DFT results

crystal & space group & theory & cell volume per atom [Å3/atom] & experiment \\
\hline
monoclinic Cd$_5$Se$_2$Te$_3$ & Cm & PET-OMAD-S+D3(BJ) (machine-learned potential) & 31 & - \\
cubic InScCs$_2$F$_6$ & Fm$\bar{3}$m & SevenNet-0 (machine-learned potential) & 21 & - \\
spinel Rh$_2$MgO$_4$ & - & PBE+U & 11 & volume = 11.08 Å³/atom (diffraction) \\
cubic Pb$_4$TeSe$_3$ & Pm$\bar{3}$m & GFN1-xTB (tight binding) & 27 & - \\
orthorhombic BiBa$_2$SbO$_4$Cl$_2$ & Amm2 & WC & 21 & - \\
PdCuSiGe3 & R3m & PET-OMat-S (machine-learned potential) & 17 & - \\
monoclinic InAlSc$_3$N$_5$ & P2/m & PET-MAD-S 1.6 (machine-learned potential) & 11 & - \\
monoclinic Sn$_2$S$_3$Se & Pm & PET-OMat-S+D3(BJ) (machine-learned potential) & 23 & - \\